With r²SCAN, we obtain for Al2ScN3 (space group #44) a computed band gap Eg of 3.0 eV. With LDA, we obtain for LaYIn2O6 (space group Pmn21) (remark: doubtful: it includes the strain energy of another functional's geometry) a mixing energy relative to LaInO3 and YInO3 in the Pnma structure of 3.751 meV atom⁻¹. With r²SCAN, we obtain for Cd5S3Se2 (space group I-4m2) a lowest zone-centre optic mode frequency (negative when imaginary) of 36.20 cm-1. With SG4, we obtain for Si-III (at 2 GPa) (remark: without LO-TO splitting) a highest phonon wavenumber at q = 0 (without LO–TO splitting) of 495 cm-1. When Si (Fd-3m) at ambient pressure is measured, the highest zone-centre phonon is 520 cm⁻¹ (Raman scattering). Calculations on Zn4CaSi3 (space group #123) with r²SCAN yield a computed band gap Eg of 0.0 eV. With MACE-MPA-0 (machine-learned potential), we obtain for Cr7Mo (space group #139) (biaxially strained by +2% in the (001) plane) a volume per atom of 13 A^3/atom. Calculations on SnCdPAs (space group #24) (biaxially strained by -1% in the (100) plane) with HISS yield a computed band gap Eg of 1.2 eV. With r²SCAN, we obtain for Sr2Sb2O5 (space group #12) a volume per atom of 18 A^3/atom. Calculations on AlIn2Sc3N6 (space group #164) with GGA-PBEsol yield an orientationally averaged refractive index in the long-wavelength limit of 2.949. With AM05, we obtain for TiIrCuAl (space group F-43m) a DOS within ~0.2 eV of EF of 0.841 states/eV per atom and an average band velocity magnitude at EF of 2.707 10⁵ m/s. Calculations on Ca3NBi (space group #194) with r2SCAN+D4+SOC yield a volume per atom of 25 A^3/atom. When Ca3NBi (Pm-3m) is measured, the volume is 23.36 Å³/atom (diffraction). With r²SCAN, we obtain for RhPt5Zr4Y2 (space group #139) a heat of formation of -1.1 eV atom⁻¹. Calculations on Zn2Al (space group I4/mmm) with HSE06 yield a DOS within ~0.2 eV of EF of 0.230 states/eV per atom and an average band velocity magnitude at EF of 15.36 10⁵ m/s. Calculations on CoSi (space group #62) (biaxially strained by -1.2% in the (001) plane) with GFN1-xTB (tight binding) (remark: doubtful: it relaxed to a cell whose proportions differ from the given one's by over 8%) yield a strain energy of 1.926 meV atom⁻¹ and a mean biaxial stress (tension positive) of -2.398 GPa. Calculations on ZrSi3C4 (space group #115) with SevenNet-0 (machine-learned potential) (remark: doubtful: the cell is unstable against strain in DFT) yield a c44 of 57.26 GPa, an isotropic Poisson ratio (VRH) of 0.346, an aggregate compressional wave velocity VP of 8.533 km s⁻¹, a transverse sound velocity vt of the polycrystalline aggregate of 4.144 km s⁻¹ and a Debye characteristic temperature from elastic data of 608.2 K. With HSE06, we obtain for Lu2BaO4 (space group #227) a computed minimum direct band gap of 4.926 eV, a hole effective mass mh* harmonically averaged over directions of 1.261 m_0, a Hill shear modulus of 37.64 GPa, a VRH Young's modulus of 102.1 GPa, a c11 of 148.1 GPa and a c12 of 103.1 GPa. With GGA-PBEsol, we obtain for Rh2Sc3 (space group #164) a DOS within ~0.2 eV of EF of 0.723 states/eV per atom, a Hill shear modulus of 33.37 GPa, a VRH Young's modulus of 90.96 GPa, a c11 of 152.7 GPa, a c12 of 86.24 GPa and a c13 of 94.60 GPa. With GGA-PBEsol, we obtain for KCaBr3 (space group Cmcm) (-0.75% biaxial strain in the (001) plane) a lowest zone-centre optic mode frequency (negative when imaginary) of 39.28 cm-1. With PET-OMat-S (machine-learned potential), we obtain for delafossite PdCoO2 (space group R-3m) (+1.2% shear strain between [11-20] and [0001]) a strain energy of 0.278 meV atom⁻¹ and a τ of 0.673 GPa. Calculations on GaRh2Ti (space group #123) with r²SCAN yield a volume per atom of 14 A^3/atom. Calculations on Zn2Ca2SiGe (space group #187) with MS0 yield a heat of formation of -0.4 eV atom⁻¹. Calculations on Ag2InF5 (space group Immm) with optPBE-vdW yield an electron band mass of 0.47 m_0. With HSE06, we obtain for Mn2NiAl3 (space group P4/mmm) (remark: doubtful) a heat of formation of -0.3 eV atom⁻¹. With LDA, we obtain for InYKCsCl6 (space group #146) (remark: doubtful: it includes the strain energy of another functional's geometry) a heat of formation of -2.0 eV atom⁻¹.